At the PBE level, ordered Mg$_{0.5}$Zn$_{0.5}$O (#123) (uniaxial [110] strain of -1.6%) shows an a of 3.025 Å, a length of lattice vector c of 4.312 Å, a mass per unit volume of 5.123 g/cm^3, a mean NN distance of 2.115 Å, a shortest center-to-vertex distance in the Zn coordination polyhedron of 2.115 Å and a d$_{max}$ from Zn to its first coordination shell of 2.162 Å.
According to PBEsol, MnAlF5 (Cmcm) (spins ferromagnetic) has an a of 3.616 Å, a cell parameter along the b axis of 9.919 Å, a length of lattice vector c of 9.558 Å, a mass per unit volume of 3.427 g/cm^3 and a mean NN distance of 1.840 Å. Measurements on MnAlF5 (Ama2) find a density of 3.52 g/cm³ (pycnometry). Measurements on MnAlF5 (Cmcm) find a = 3.584, b = 9.854, c = 9.537 Å (diffraction, on the paper's own axes).
At the PBEsol level, Al$_2$RuFeO$_6$ (#146) (under biaxial strain of +0.75% in the (0001) plane) (remark: doubtful) shows an a of 4.969 Å, a length of lattice vector c of 13.24 Å, a mass per unit volume of 5.400 g/cm^3, a mean NN distance of 1.900 Å, a shortest center-to-vertex distance in the O coordination polyhedron of 1.862 Å and a d$_{max}$ from O to its first coordination shell of 2.099 Å.
According to PBE, ordered Ge$_{2.5}$Si$_{0.5}$N$_4$ (#6) has an a of 8.034 Å, a cell parameter along the b axis of 3.078 Å, a length of lattice vector c of 8.049 Å, a mass per unit volume of 4.843 g/cm^3, a mean NN distance of 1.819 Å and a conventional unit-cell parameter β of 119.9 °.
According to LDA, CsCl-type IrAl (uniaxial [111] strain of -3%) has an a of 2.965 Å, a mass per unit volume of 13.98 g/cm^3, a mean NN distance of 2.502 Å, a shortest center-to-vertex distance in the Ir coordination polyhedron of 2.502 Å, a d$_{max}$ from Ir to its first coordination shell of 2.589 Å and a mean transverse normal strain of 0.819 %. As measured, unstrained IrAl (B2, Pm-3m) has a = 2.988 Å (Ir-rich, nominal 49 at.% Al, ingot alloy, XRD). As measured, unstrained IrAl (Pm-3m) has a density of 13.709 g/cm³ (X-ray).
At the PBE level, ordered Cu$_2$Sb$_{0.5}$As$_{0.5}$ (#99) shows an a of 3.935 Å, a length of lattice vector c of 6.038 Å, a mass per unit volume of 8.006 g/cm^3, a mean NN distance of 2.549 Å, a shortest center-to-vertex distance in the Cu coordination polyhedron of 2.534 Å and a d$_{max}$ from Cu to its first coordination shell of 2.784 Å.
At the PBEsol level, CsVBr3 (P63/mmc) (spins alternating (0001) planes) shows an a of 7.518 Å, a length of lattice vector c of 6.080 Å, a mass per unit volume of 4.726 g/cm^3 and a mean NN distance of 2.819 Å. In the lab, CsVBr3 (CsNiCl3 type, P63/mmc) shows a = 7.56, c = 6.32 Å.
According to PBEsol, NiPdSi$_2$ (#4) (at 8 gigapascals) has an a of 4.431 Å, a cell parameter along the b axis of 4.802 Å, a length of lattice vector c of 4.561 Å, a mass per unit volume of 7.581 g/cm^3, a mean NN distance of 2.375 Å and a shortest center-to-vertex distance in the Ni coordination polyhedron of 2.368 Å.
At the PBEsol level, PdNiGeSi (#25) shows an a of 3.271 Å, a cell parameter along the b axis of 3.307 Å, a length of lattice vector c of 4.973 Å, a mass per unit volume of 8.205 g/cm^3 and a mean NN distance of 2.440 Å.
According to PBE+U, BaSr2Mn2O7 (I4/mmm) has an a of 3.941 Å and a length of lattice vector c of 20.43 Å.
According to PBEsol, BaMgBiCl (#129) (at 1.5 gigapascals) has an a of 5.532 Å, a length of lattice vector c of 8.784 Å, a mass per unit volume of 5.017 g/cm^3, a mean NN distance of 2.694 Å, a shortest center-to-vertex distance in the Ba coordination polyhedron of 3.015 Å and a d$_{max}$ from Ba to its first coordination shell of 3.597 Å.
At the PBEsol level, IrCoNiSi6 (I4mm) (at 6 GPa) shows an a of 3.776 Å, a length of lattice vector c of 16.55 Å, a mass per unit volume of 6.729 g/cm^3, a mean NN distance of 2.306 Å and an average distance from the Ir site to its 8 nearest neighbors of 2.424 Å.
According to PBE+D3(BJ), WMoS2Se2 (P-6m2) (-4.5% biaxial strain in the (0001) plane) has an a of 3.066 Å, a length of lattice vector c of 12.67 Å, a mass per unit volume of 8.079 g/cm^3, a mean NN distance of 2.443 Å, a shortest center-to-vertex distance in the Se coordination polyhedron of 2.495 Å and a d$_{max}$ from Se to its first coordination shell of 2.495 Å.
According to PBEsol, In$_2$AlSbAs$_2$ (#156) (under biaxial strain of -1.6% in the (0001) plane) has an a of 4.242 Å, a length of lattice vector c of 10.69 Å, a mass per unit volume of 5.265 g/cm^3, a mean NN distance of 2.571 Å, a shortest center-to-vertex distance in the As coordination polyhedron of 2.454 Å and a d$_{max}$ from As to its first coordination shell of 2.630 Å.
According to rev-vdW-DF2, GaAlNSb (#160) has an a of 3.161 Å, a length of lattice vector c of 25.74 Å, a mass per unit volume of 5.201 g/cm^3 and a mean NN distance of 2.121 Å.
According to PBE, LaVBi$_3$ (#57) has an a of 13.65 Å, a cell parameter along the b axis of 6.603 Å and a length of lattice vector c of 6.344 Å.
At the r²SCAN level, Nb$_2$Ru$_4$CuAl$_3$ (#38) (under biaxial strain of -1.6% in the (010) plane) shows an a of 3.039 Å, a cell parameter along the b axis of 4.334 Å, a length of lattice vector c of 21.34 Å, a mass per unit volume of 8.679 g/cm^3, a mean NN distance of 2.566 Å and a shortest center-to-vertex distance in the Ru coordination polyhedron of 2.534 Å.
According to PBE, Hf$_2$TiN$_3$ (#164) (under biaxial strain of +4.5% in the (0001) plane) has an a of 3.302 Å, a length of lattice vector c of 7.412 Å, a mass per unit volume of 10.61 g/cm^3, a mean NN distance of 2.257 Å, a d$_{max}$ from N to its first coordination shell of 2.320 Å and an out-of-plane strain ε$_⊥$ for the (0001) orientation of -3.182 %.
At the PBEsol level, BaFe$_2$P$_2$I$_2$ (#71) (FM state) shows an a of 5.091 Å, a cell parameter along the b axis of 7.093 Å, a length of lattice vector c of 9.997 Å, a mass per unit volume of 5.196 g/cm^3 and a mean NN distance of 2.386 Å.
According to PBEsol, beta-quartz silica has an a of 5.107 Å, a length of lattice vector c of 5.588 Å, a mass per unit volume of 2.372 g/cm^3, a mean NN distance of 1.625 Å and a d$_{min}$(Si–any atom) of 1.625 Å. In the lab, it shows a = 5, c = 5.46 Å (β-quartz) and a density of 2533 kg/m³, or 2.533 g/cm³ (β-quartz, high-temperature phase).
According to PBE, TiTaO$_4$ (#31) (under biaxial strain of -1% in the (100) plane) has an a of 3.039 Å, a cell parameter along the b axis of 9.482 Å, a length of lattice vector c of 4.723 Å, a mass per unit volume of 7.146 g/cm^3, a mean NN distance of 1.972 Å and a shortest center-to-vertex distance in the O coordination polyhedron of 1.928 Å.
According to PBE, Pb2STe (P4/mmm) has an a of 4.472 Å, a length of lattice vector c of 6.330 Å, a mass per unit volume of 7.530 g/cm^3 and a mean NN distance of 3.162 Å.
According to PBE, LuY$_2$Ni$_3$Sb$_3$ (#156) (uniaxial [11-20] strain of +1%) has an a of 4.481 Å, a length of lattice vector c of 10.93 Å, a mass per unit volume of 7.764 g/cm^3, a mean NN distance of 2.714 Å, a shortest center-to-vertex distance in the Sb coordination polyhedron of 2.670 Å and a d$_{max}$ from Sb to its first coordination shell of 2.769 Å.
At the PBE level, wurtzite Si$_{0.5}$Ge$_{0.5}$ (#186) shows an a of 3.953 Å, a length of lattice vector c of 6.527 Å, a mass per unit volume of 3.788 g/cm^3, a mean NN distance of 2.425 Å, a shortest center-to-vertex distance in the Si coordination polyhedron of 2.425 Å and a d$_{max}$ from Si to its first coordination shell of 2.442 Å.
According to PBE+D3(BJ), CuAlF4 (Cmmm) (at 2 GPa) has an a of 6.815 Å, a cell parameter along the b axis of 7.191 Å, a length of lattice vector c of 2.850 Å, a mass per unit volume of 3.959 g/cm^3, a mean NN distance of 1.869 Å and a shortest center-to-vertex distance in the Cu coordination polyhedron of 2.171 Å.
According to PBEsol, MgCoGeO$_4$ (#74) (under biaxial strain of +1% in the (010) plane) has an a of 5.929 Å, a cell parameter along the b axis of 5.828 Å, a length of lattice vector c of 8.418 Å, a mass per unit volume of 5.021 g/cm^3, a mean NN distance of 1.934 Å and a shortest center-to-vertex distance in the O coordination polyhedron of 1.866 Å.
At the r²SCAN level, GaAl$_2$BAs$_4$ (#8) (uniaxial [100] strain of +0.8%) shows an a of 14.41 Å, a cell parameter along the b axis of 3.837 Å, a length of lattice vector c of 6.704 Å, a mass per unit volume of 4.384 g/cm^3, a mean NN distance of 2.284 Å and a shortest center-to-vertex distance in the As coordination polyhedron of 2.155 Å.
According to PBE, Fe$_2$Cu$_5$Al (#55) has an a of 5.187 Å, a cell parameter along the b axis of 10.38 Å and a length of lattice vector c of 3.642 Å.
According to rev-vdW-DF2, h-BN (P63/mmc) (-0.8% uniaxial strain along [0001]) has an a of 2.510 Å, a length of lattice vector c of 6.495 Å, a mass per unit volume of 2.326 g/cm^3, a mean NN distance of 1.449 Å, a shortest center-to-vertex distance in the N coordination polyhedron of 1.449 Å and a d$_{max}$ from N to its first coordination shell of 1.449 Å. In experiments on unstrained BN (hexagonal, P63/mmc), a = 2.5, c = 6.7 Å and the density is 2.27 g/cm³ (theoretical density).
At the PBE level, TiSe2O6 (P21/c) (-3% biaxial strain in the (100) plane) shows an a of 4.865 Å, a cell parameter along the b axis of 8.222 Å, a length of lattice vector c of 6.913 Å, a mass per unit volume of 3.854 g/cm^3, a mean NN distance of 1.743 Å and a shortest center-to-vertex distance in the Ti coordination polyhedron of 1.925 Å. As measured, TiSe2O6 (P21/c) has a = 4.741, b = 8.255, c = 6.755 Å (crystal structure determination, on the paper's own axes).
According to PBE, ordered In$_{0.8}$Al$_{0.2}$P (#82) has an a of 9.264 Å, a length of lattice vector c of 5.864 Å, a mass per unit volume of 4.231 g/cm^3 and a mean NN distance of 2.480 Å.
According to r²SCAN, Nb$_5$N$_6$ (#193) has an a of 5.209 Å, a length of lattice vector c of 10.41 Å, a mass per unit volume of 7.450 g/cm^3, a mean NN distance of 2.149 Å, a shortest center-to-vertex distance in the N coordination polyhedron of 2.135 Å and a d$_{max}$ from N to its first coordination shell of 2.192 Å. Measurements on it find a = 5.193, c = 10.38 Å (diffraction).